{"formula": "PdSeS", "sg": "P21/c", "xc": "PBEsol", "ΔH_f [eV/atom]": -0.29}
{"formula": "scandium orthoaluminate", "sg": "R32", "xc": "MACE-MPA-0 (machine-learned potential)", "ΔH_f [eV/atom]": -3.35}
{"formula": "ordered NiGe0.5Si0.5", "sg": "Pmn21", "xc": "PBEsol", "ΔH_f [eV/atom]": -0.48}
{"formula": "tungsten(IV) sulfide", "sg": "Pmn21", "xc": "rev-vdW-DF2", "remark": "doubtful: it includes the strain energy of another functional's geometry", "ΔH_f [eV/atom]": -0.81, "lab value": "WS2 (P63/mmc): formation enthalpy -259.4 kJ/mol (thermochemical tables)"}
{"formula": "BiSbSe3", "sg": "R3m", "xc": "r2SCAN+D4", "remark": "doubtful: it includes the strain energy of another functional's geometry", "ΔH_f [eV/atom]": -0.35}
{"formula": "LiP5", "sg": "Pna21", "xc": "LDA", "remark": "doubtful: it includes the strain energy of another functional's geometry", "ΔH_f [eV/atom]": -0.21}
{"formula": "AlSc2YN4", "sg": "Pmmm", "xc": "r2SCAN", "remark": "doubtful: it includes the strain energy of another functional's geometry", "ΔH_f [eV/atom]": -1.82}
{"formula": "Pb2CaWO6", "sg": "I4/m", "xc": "vdW-DF2", "ΔH_f [eV/atom]": -2.35}
{"formula": "SnZnCa2", "sg": "Amm2", "xc": "PET-OMAD-S (machine-learned potential)", "ΔH_f [eV/atom]": -0.48}
{"formula": "ordered In0.5Ga0.5P", "sg": "P3m1", "xc": "PET-MAD-S 1.6 (machine-learned potential)", "ΔH_f [eV/atom]": -0.40}
{"formula": "MoP", "sg": "P63/mmc", "xc": "PET-OMAD-S (machine-learned potential)", "ΔH_f [eV/atom]": -0.67}
{"formula": "AgCu3Mg2", "sg": "R-3m", "xc": "WC", "ΔH_f [eV/atom]": -0.11}
{"formula": "GaSc2N3", "sg": "I4/mmm", "xc": "LDA", "remark": "doubtful: it includes the strain energy of another functional's geometry", "ΔH_f [eV/atom]": -1.67}
{"formula": "Sn3GeSi8", "sg": "Cm", "xc": "r2SCAN", "remark": "doubtful: it includes the strain energy of another functional's geometry", "ΔH_f [eV/atom]": 0.13}
{"formula": "tetragonal bismuth(III) oxychloride", "case": "free-standing 2D crystal, 1 layer", "xc": "revTPSS", "remark": "doubtful: it includes the strain energy of another functional's geometry", "ΔH_f [eV/atom]": -1.35}
{"formula": "Cd2Hg2Lu3Eu", "sg": "P-4m2", "xc": "PBE", "ΔH_f [eV/atom]": -0.37}
{"formula": "ordered Sn0.25Ge0.75O2", "sg": "C2", "xc": "WC", "remark": "doubtful: it includes the strain energy of another functional's geometry", "ΔH_f [eV/atom]": -1.54}
{"formula": "MoTaS4", "sg": "Pm", "xc": "MACE-MPA-0 (machine-learned potential)", "remark": "doubtful: it includes the strain energy of another functional's geometry", "ΔH_f [eV/atom]": -0.93}
{"formula": "magnesium wolframate", "sg": "I41/amd", "xc": "PBEsol", "ΔH_f [eV/atom]": -2.36, "lab value": "MgWO4 (P2/c): formation enthalpy -1516 kJ/mol (298 K)"}
{"formula": "ordered Na0.5Li0.5Nb2O5", "sg": "C2/m", "xc": "PBEsol", "ΔH_f [eV/atom]": -2.53}
{"formula": "PtNiAl2", "sg": "Pmn21", "xc": "PBE+rVV10L", "remark": "doubtful: it includes the strain energy of another functional's geometry", "ΔH_f [eV/atom]": -0.75}
{"formula": "ordered W0.25Mo0.75Te1.25Se0.75", "sg": "Pm", "xc": "LAK", "remark": "doubtful: it includes the strain energy of another functional's geometry", "ΔH_f [eV/atom]": -0.31}
{"formula": "PtAgCu3", "sg": "R3m", "xc": "SevenNet-0 (machine-learned potential)", "ΔH_f [eV/atom]": 0.03}
{"formula": "half-Heusler BiCoZr", "xc": "PBEsol", "remark": "doubtful: it includes the strain energy of another functional's geometry", "ΔH_f [eV/atom]": -0.50}